| crystal | symmetry | case | measured | functional | cell volume per atom [Å³/atom] |
|---|---|---|---|---|---|
| Pb2HgSe3 | P-3m1 | at 1.5 GPa | - | DFT (PBE) | 27.2 |
| Li2MnF6 | P4_2/mnm | - | Li2MnF6 (P-3m1): volume 10.44 Å³/atom (diffraction) | MACE-MPA-0 (machine-learned potential) | 10.9 |
| BiFeO3 | R3m | under 4 GPa pressure | BiFeO3 (R3c) at ambient pressure: volume 12.48 Å³/atom (diffraction) | DFT (PBEsol) | 11.2 |
| TaNbW2 | Pm | - | - | DFT (PBE) | 17.0 |
| Cu3Te2 | P4mm | (001) in-plane biaxial strain of +1.5% | - | DFT (PBEsol) | 19.1 |
| Ag2CuSn | Pm | - | - | r2SCAN meta-GGA | 17.3 |
| rock salt InSb | - | - | InSb (F-43m): volume 34.12 Å³/atom (diffraction) | r2SCAN meta-GGA | 28.2 |
| NaNbO2 | P6_3/mmc | - | volume 11.01 Å³/atom (diffraction) | DFT (PBE) | 11.4 |
| GaN | P-6m2 | - | GaN (P63mc): volume 11.52 Å³/atom (diffraction) | GFN1-xTB (tight binding) | 11.7 |
| VTiSi2 | Cmmm | +3% [001] uniaxial strain | - | MACE-MPA-0 (machine-learned potential) | 13.6 |
| In2Sc5N7 | I-4m2 | - | - | PET-OMat-S (machine-learned potential) | 15.1 |
| Bi2SbS3 | P-3m1 | under 1 GPa pressure | - | DFT-LDA | 22.7 |